Simulation summary

Within GW (G0W0 from PBE), Mg2STe [P3m1] (+2.4% biaxial strain in the (11-20) plane, other dimensions held) is found to have a theoretical band gap of 2.46 eV.

Experiment gives unstrained MgSiN2 (Pna21) a band gap of 5.6 eV (X-ray emission and absorption). MgSiN2 [P3m1] (on the lattice of MgGeN2) was studied in B3LYP, where its theoretical band gap equals 2.64 eV.

Experimentally, GaAlO3 (alloy, R-3c) has a band gap of 6.45 eV (film, XPS energy-loss onset). Within PBE0@PBE, monoclinic GaAlO3 [C2/m] (-0.75% isotropic strain within the (001) plane) is found to have a theoretical band gap of 5.98 eV.

Experiment gives Si0.5Ge0.5 (alloy, amorphous) an optical gap of 1.43 eV (film, hydrogenated a-Si,Ge:H, about 50 at.% Ge, magnetron sputtered, Tauc plot). SiGe [P3m1] (+2% biaxial strain in the (0001) plane) was studied in hybrid DFT (HSE06), where its theoretical band gap equals 0.78 eV.